First-principles data

Within revPBE, rhombohedral ordered GaAl0.5In0.5O3 in #146 (-3% biaxial strain in the (0001) plane) is found to have a calculated lowest direct bandgap of 2.869 eV.
monoclinic ZrHfLaRbO6 in #8 was studied in SevenNet-l3i5 (machine-learned potential), where its cell volume per atom equals 14.6 Å³ per atom.
A two-dimensional crystal of PdS2 was studied in r2SCAN meta-GGA, where its IP equals 5.71 eV.
antiperovskite Co3MgC was studied in DFT-LDA, where its formation energy equals -0.14 eV atom⁻¹.
HfFe2 in Fd-3m was studied in MACE-MPA-0 (machine-learned potential), where its cell volume per atom equals 14.3 Å³ per atom.
rhombohedral GeSi3C in #160 was studied in MACE-MPA-0 (machine-learned potential), where its cell volume per atom equals 16.7 Å³ per atom.
Within DFT (PBE), tetragonal Ba2SbI in #123 is found to have a cell volume per atom of 45.2 Å³ per atom.
Within WC, a two-dimensional crystal of BiSb3Se3Te3 is found to have an IP of 5.22 eV.
monoclinic Ru6NbTa5 in #12 was studied in r2SCAN meta-GGA, where its cell volume per atom equals 15.8 Å³ per atom.
rhombohedral FeNi in #166 was studied in DFT (PBE), where its formation energy equals 0.00 eV atom⁻¹.
Within CHGNet 0.3.0 (machine-learned potential), B1 LiCl (remark: without LO-TO splitting) is found to have a highest Γ-point phonon frequency of 162 1/cm. Experiment gives LiCl (Fm-3m) a highest zone-centre phonon of 201 cm⁻¹ (film, far-infrared transmission).
trigonal Al2SrSi2 in #164 (-1.5% biaxial strain in the (0001) plane) was studied in PET-MAD-S 1.6 (machine-learned potential), where its strain energy E_s equals 4.573 meV atom⁻¹ and its half-trace of the in-plane stress tensor (compression negative) equals -2.187 GPa.
tetragonal ordered Cd0.25Hg0.75Se0.25Te0.75 in #123 was studied in r2SCAN meta-GGA (remark: doubtful: it includes the strain energy of another functional's geometry), where its formation energy equals -0.13 eV atom⁻¹.
hexagonal Hg9Ni2K in #191 was studied in DFT (PBEsol) (remark: doubtful: it relaxed to a cell whose proportions differ from the given one's by over 8%; without LO-TO splitting), where its highest Γ-point phonon frequency equals 248 1/cm.
AlN in F-43m was studied in DFT (PBEsol), where its Voigt–Reuss–Hill shear modulus equals 117.4 GPa, its Hill-averaged Young's modulus equals 295.1 GPa, its second-order elastic constant C11 equals 286.8 GPa, its second-order elastic constant C12 equals 159.8 GPa and its second-order elastic constant C44 equals 176.9 GPa. When AlN (P63mc) is measured, the shear modulus is 127 GPa (ceramic, hot pressed, 1% porosity) and the Young's modulus is 345 GPa (298 K).
Within HSEsol, ScGaN2 in P-4m2 (+4.5% uniaxial strain along [100]) is found to have a calculated lowest direct bandgap of 3.759 eV.
Within DFT (PBE), InAl2P3 in P3m1 (-3.6% biaxial strain in the (0001) plane) is found to have a harmonic mean of the directional hole effective masses of 0.321 m0, a strain energy E_s of 31.18 meV atom⁻¹ and a half-trace of the in-plane stress tensor (compression negative) of -6.339 GPa.
Within MACE-MPA-0+D3(BJ) (machine-learned potential), monoclinic ZrY2O5 in #15 is found to have a cell volume per atom of 14.5 Å³ per atom.
Within DFT (PBE), tetragonal Pb4AuPd in #97 (+1.2% biaxial strain in the (001) plane) (remark: doubtful) is found to have a strain energy E_s of 1.644 meV atom⁻¹.
brannerite V2CdO6 (+2% biaxial strain in the (010) plane) was studied in PET-OMat-S (machine-learned potential), where its strain energy E_s equals 3.028 meV atom⁻¹ and its half-trace of the in-plane stress tensor (compression negative) equals 1.627 GPa.
bcc Fe in Im-3m was studied in SevenNet-0 (machine-learned potential), where its cell volume per atom equals 11.5 Å³ per atom. When Fe (Im-3m) is measured, the volume is 11.77 Å³/atom (300 K, diffraction).
A sheet of Pb2Si4As3P3 was studied in r2SCAN meta-GGA (remark: doubtful), where its IP equals 5.51 eV.
Within PET-OMat-S (machine-learned potential), trigonal Al2InAs2Sb in #156 (remark: without LO-TO splitting) is found to have a highest Γ-point phonon frequency of 349 1/cm.
In2GeGa2Te5 in R3m (-1.5% biaxial strain in the (0001) plane, other dimensions held) was studied in DFT (PBEsol), where its calculated energy gap equals 0.00 eV.
Within rev-vdW-DF2, Ge2TiSbTe5 in P3m1 (-1% uniaxial strain along [11-20]) is found to have an average lateral strain of 0.314 %.
tetragonal NbAlMg4O8 in #82 was studied in RPBE (remark: doubtful: it includes the strain energy of another functional's geometry), where its formation energy equals -2.53 eV atom⁻¹.
hexagonal ordered W0.25Mo0.75Se2 in #187 (+1.5% shear strain between [0001] and [11-20]) was studied in DFT-LDA, where its strain energy E_s equals 0.313 meV atom⁻¹ and its τ_shear equals 0.336 GPa.
Within PW91, orthorhombic ordered Hf0.25Ti0.75Si in #47 (+4.5% shear strain between [001] and [100]) is found to have an electronic density of states near the Fermi level (within about 0.2 eV) of 0.554 states/eV per atom.
monoclinic SnGe2STe2 in #8 was studied in mBJ, where its calculated energy gap equals 0.87 eV.
Within HSE06@PBE, hexagonal MoSeTe in #187 (-2.25% biaxial strain in the (0001) plane) is found to have a calculated lowest direct bandgap of 1.302 eV.
Within DFT-LDA, orthorhombic perovskite NbKO3 (+2% uniaxial strain along [100], other dimensions held) is found to have a strain energy E_s of 6.411 meV atom⁻¹ and a uniaxial stress (tension positive) of 7.932 GPa.
tetragonal HfO2 in #137 was studied in DFT (PBEsol), where its softest optical mode frequency at q = 0 (negative if unstable) equals 101.4 1/cm.